Calculated properties

cadmium fluoride (CdF2), 2D form, +3% biaxial strain in its plane by r2SCAN (remark: doubtful) → directional harmonic mean hole mass ⟨1/mh*⟩⁻¹ 2.520 m0
tetragonal Zn4ZrP2Sb2 [P4/mmm] by MACE-MPA-0 (machine-learned potential) → volume 22 Å³/atom
InGaN2 [P3m1] by LDA → E_form -0.4 eV/atom
Cd5HgSe6 [P3m1] by Stillinger-Weber (force field) → lowest Γ-point phonon frequency excluding acoustic modes (imaginary reported as negative) 30.67 cm-1
Cd3S2Se [P3m1] by PET-OMat-S (machine-learned potential) → isotropic shear modulus μ (Hill approximation) 16.80 GPa, Hill-averaged Young's modulus 45.31 GPa, stiffness matrix element C11 77.03 GPa, stiffness matrix element C12 38.13 GPa, stiffness matrix element C13 33.52 GPa, stiffness matrix element C33 83.48 GPa
monoclinic yttrium niobate (YNbO4) [P21] by TPSS → theoretical minimum vertical band gap 2.672 eV; vs experimental value: YNbO4 (monoclinic fergusonite, C2/c): band gap 4.55 eV (powder, UV-vis diffuse reflectance)
trigonal GeSSe [P3m1] by r2SCAN+rVV10 → isotropic shear modulus μ (Hill approximation) 24.36 GPa, Hill-averaged Young's modulus 60.60 GPa, stiffness matrix element C11 150.1 GPa, stiffness matrix element C12 43.43 GPa, stiffness matrix element C13 11.15 GPa
tetragonal SrAl2Te4 [I422], on the lattice of BaAl2Te4 by rev-vdW-DF2 → isotropic shear modulus μ (Hill approximation) 12.67 GPa, Hill-averaged Young's modulus 31.45 GPa, stiffness matrix element C11 26.05 GPa, stiffness matrix element C12 16.75 GPa, stiffness matrix element C13 10.27 GPa
monoclinic FePt3Ni2 [P2/m] by PBE → magnetic moment 0.9 μ_B/atom
hexagonal tungsten mononitride [P-6m2], -1.5% biaxial strain in the (0001) plane by PW91 → DOS within ~0.2 eV of EF 0.500 states/eV per atom, mean Fermi speed 7.297 10⁵ m/s
tetragonal LuNi2F8 [I-42m] by PBE+U → magnetic moment 0.5 μ_B/atom
rhombohedral ordered Bi2S1.5Te1.5 [R3m] by PET-MAD-S 1.6+D3(BJ) (machine-learned potential) → volume 30 Å³/atom